Calculated properties

At the MACE-MPA-0 (machine-learned potential) level, tetragonal SrTlAlSe₄ (No. 125) shows a shear modulus (Hill average) of 14.24 GPa, a Young's modulus (Hill average) of 36.57 GPa, an elastic constant C11 of 43.41 GPa, an elastic constant C12 of 21.01 GPa, an elastic constant C13 of 14.08 GPa and an elastic constant C33 of 72.41 GPa.
Experimentally, unstrained C10H8N2 (P21/c) has a volume of 10.67 Å³/atom (100 K, diffraction). At the HSE06+D3 level, monoclinic C₁₀H₈N₂ (No. 14) (+1% uniaxial deformation along [001]) shows a volume of 10.5 Å³ per atom.
According to DFT-LDA, orthorhombic HgSnS (No. 63) (at 1.5 GPa) has a computed band gap of 0.00 eV.
According to r²SCAN, rhombohedral Ni₂RuTaO₆ (No. 146) has a net magnetic moment of 0.10 μB per atom.
According to PBEsol+DMFT, Ti4Co5Al (P4/mmm) has a largest lasting moment of a d shell in the paramagnet of 0.453 μB, a largest instantaneous moment of a d shell of 1.620 μB and a mass enhancement of the quasiparticles of 1.581.
At the r²SCAN level, Zn5SeTe4 (Cm) (+3% uniaxial strain along [001]) shows a mean electron effective mass of 0.11 electron masses.
According to MACE-MPA-0 (machine-learned potential), tetragonal Fe₁₄CoNi (No. 139) (under biaxial strain of +2% in the (001) plane) has a volume of 12.0 Å³ per atom.
At the r²SCAN level, rhombohedral ordered Cd₀.₂₅Hg₀.₇₅Te (No. 160) shows a lattice constant a of 4.652 Å, a lattice constant c of 45.48 Å, a density of 7.158 g/cm³ and a mean distance to the nearest neighbour of 2.844 Å.